First-principles data

A two-dimensional structure of NbMoS4 (strained +2% along both in-plane axes) was studied in PBE, where its average DOS within approximately ±0.2 eV of the Fermi level equals 0.444 states/eV per atom, its E_strain equals 10.20 meV per atom and its mean in-plane 2D stress (positive = tensile) equals 2.715 N/m. tetragonal La6ZnAlC2 (space group No. 123) (at the lattice parameters of La6ZnInC2) was studied in LDA, where its average DOS within approximately ±0.2 eV of the Fermi level equals 1.083 states/eV per atom. monoclinic Hf6CN3 (space group No. 6) (+1.5% equibiaxial strain in (100)) was studied in r2SCAN, where its average DOS within approximately ±0.2 eV of the Fermi level equals 0.374 states/eV per atom and its half-trace of the in-plane stress tensor (compression negative) equals 7.089 GPa. Within PBE, cubic TiMoCo4 (space group No. 216) is found to have an average DOS within approximately ±0.2 eV of the Fermi level of 1.826 states/eV per atom. rhombohedral NiAg (space group No. 166) was studied in LDA, where its average DOS within approximately ±0.2 eV of the Fermi level equals 0.978 states/eV per atom, its average Fermi velocity equals 3.171 10⁵ m/s, its spin polarisation near the Fermi level equals -26.36 %, its GH equals 66.90 GPa, its Young's modulus (Voigt–Reuss–Hill average) equals 179.2 GPa and its single-crystal elastic constant C11 equals 306.2 GPa. Within r²SCAN+rVV10, orthorhombic W2O3S3 (space group No. 35) (external pressure of 4 GPa) is found to have an average DOS within approximately ±0.2 eV of the Fermi level of 0.114 states/eV per atom. Within r2SCAN, cubic Ba2OsAlSe6 (space group No. 225) is found to have an average DOS within approximately ±0.2 eV of the Fermi level of 0.989 states/eV per atom, a GH of 23.84 GPa, a Young's modulus (Voigt–Reuss–Hill average) of 63.90 GPa, a single-crystal elastic constant C11 of 98.19 GPa, a single-crystal elastic constant C12 of 50.68 GPa and a single-crystal elastic constant C44 of 23.90 GPa. tetragonal TiWCr2C2 (space group No. 99) was studied in LAK, where its average DOS within approximately ±0.2 eV of the Fermi level equals 0.558 states/eV per atom. A sheet of WMoTe4 (-1.5% biaxial strain in its plane) was studied in PBEsol (remark: doubtful), where its average DOS within approximately ±0.2 eV of the Fermi level equals 0.213 states/eV per atom. orthorhombic Na3Sb (space group No. 25) (external pressure of 1 GPa) was studied in LAK (remark: doubtful), where its average DOS within approximately ±0.2 eV of the Fermi level equals 0.187 states/eV per atom and its average Fermi velocity equals 7.555 10⁵ m/s. Within RPBE, tetragonal SrFeCO2 (space group No. 123) (+1.5% [001] uniaxial strain, lateral dimensions fixed) is found to have an average DOS within approximately ±0.2 eV of the Fermi level of 0.355 states/eV per atom, a spin polarisation near the Fermi level of -3.52 %, a largest atomic spin magnetic moment of 2.365 Bohr magnetons, an E_strain of 2.330 meV per atom and a uniaxial stress (tension positive) of 4.338 GPa. 1T-TiTe2 was studied in r²SCAN+rVV10, where its average DOS within approximately ±0.2 eV of the Fermi level equals 0.426 states/eV per atom and its average Fermi velocity equals 3.950 10⁵ m/s. tetragonal La2VAlO6 (space group No. 123) was studied in PBEsol, where its average DOS within approximately ±0.2 eV of the Fermi level equals 0.213 states/eV per atom and its spin polarisation near the Fermi level equals 70.79 %. Within PBEsol, Ti2Mo2CN3 (space group Imm2) (+2.25% shear strain between [001] and [100]) is found to have an average DOS within approximately ±0.2 eV of the Fermi level of 0.357 states/eV per atom, an E_strain of 2.742 meV per atom and a shear stress of 4.042 GPa. Within PBE, TbNi4Si (space group Cmmm) (-1% biaxial strain in the (001) plane) is found to have an average DOS within approximately ±0.2 eV of the Fermi level of 1.395 states/eV per atom, a spin polarisation near the Fermi level of -56.63 %, a largest atomic spin magnetic moment of 5.805 Bohr magnetons, an E_strain of 2.152 meV per atom and a half-trace of the in-plane stress tensor (compression negative) of -2.606 GPa. cubic PdSi (space group No. 221) was studied in LDA, where its average DOS within approximately ±0.2 eV of the Fermi level equals 0.327 states/eV per atom, its average Fermi velocity equals 9.216 10⁵ m/s and its total-energy difference E − E_P213 equals 107.9 meV per atom. Within PBEsol, BaCo2CN (space group Fmmm) is found to have an average DOS within approximately ±0.2 eV of the Fermi level of 0.547 states/eV per atom. Within PBEsol, monoclinic Pt3PdGeSi3 (space group No. 6) is found to have an average DOS within approximately ±0.2 eV of the Fermi level of 0.236 states/eV per atom. orthorhombic Cu4PdNiSn2 (space group No. 25) (-3% equibiaxial strain in (001)) was studied in LDA, where its average DOS within approximately ±0.2 eV of the Fermi level equals 0.376 states/eV per atom. Within revPBE, Ag3Cu3In2 (space group Pmm2) is found to have an average DOS within approximately ±0.2 eV of the Fermi level of 0.295 states/eV per atom. Within PBE, tetragonal CsFe2SiAs (space group No. 107) (+1.5% equibiaxial strain in (001)) is found to have an average DOS within approximately ±0.2 eV of the Fermi level of 0.890 states/eV per atom, a spin polarisation near the Fermi level of -70.61 % and a largest atomic spin magnetic moment of 1.316 Bohr magnetons. Within TPSS, trigonal RuNb2N3 (space group No. 164) is found to have an average DOS within approximately ±0.2 eV of the Fermi level of 0.348 states/eV per atom. orthorhombic Ti3Ru2Al3 (space group No. 25) was studied in r2SCAN, where its average DOS within approximately ±0.2 eV of the Fermi level equals 0.606 states/eV per atom, its spin polarisation near the Fermi level equals 2.20 % and its largest atomic spin magnetic moment equals 0.806 Bohr magnetons. monoclinic MgAl (space group No. 10) was studied in LDA, where its average DOS within approximately ±0.2 eV of the Fermi level equals 0.453 states/eV per atom. Within PBEsol, tetragonal Ti2SiV (space group No. 123) is found to have an average DOS within approximately ±0.2 eV of the Fermi level of 1.047 states/eV per atom. cubic SrRuO3 (space group Pm-3m) (at 5 GPa) was studied in PBEsol, where its average DOS within approximately ±0.2 eV of the Fermi level equals 0.605 states/eV per atom, its spin polarisation near the Fermi level equals 9.20 % and its largest atomic spin magnetic moment equals 0.888 Bohr magnetons. In the lab, SrRuO3 (Pnma) at ambient pressure shows an ordered moment of 1.4 μB (for Ru, neutron powder diffraction). cubic MgCu3O4 (space group No. 215) was studied in LDA, where its average DOS within approximately ±0.2 eV of the Fermi level equals 1.031 states/eV per atom and its largest atomic spin magnetic moment equals 0.000 Bohr magnetons. Within r2SCAN, Ti2NbN3 (space group I4/mmm) (+2.25% biaxial strain in the (001) plane, other dimensions held) is found to have an average DOS within approximately ±0.2 eV of the Fermi level of 0.460 states/eV per atom, an E_strain of 21.68 meV per atom and a half-trace of the in-plane stress tensor (compression negative) of 14.96 GPa. monoclinic FeNiBAs (space group No. 6) (external pressure of 6 GPa) was studied in PBE (remark: doubtful: the cell isn't fully relaxed), where its average DOS within approximately ±0.2 eV of the Fermi level equals 0.586 states/eV per atom, its spin polarisation near the Fermi level equals -41.27 % and its largest atomic spin magnetic moment equals 1.598 Bohr magnetons. rhombohedral Mn3FeSi4 (space group No. 146) was studied in r2SCAN, where its average DOS within approximately ±0.2 eV of the Fermi level equals 0.949 states/eV per atom. Within PBE, orthorhombic TiNbSi2 (space group No. 65) (+1.2% equibiaxial strain in (001)) is found to have an average DOS within approximately ±0.2 eV of the Fermi level of 0.518 states/eV per atom, an E_strain of 2.627 meV per atom and a half-trace of the in-plane stress tensor (compression negative) of 2.246 GPa. Within PBEsol, fluorite-type NiSi2 (-1.2% equibiaxial strain in (001)) is found to have an average DOS within approximately ±0.2 eV of the Fermi level of 0.302 states/eV per atom and an average Fermi velocity of 6.702 10⁵ m/s.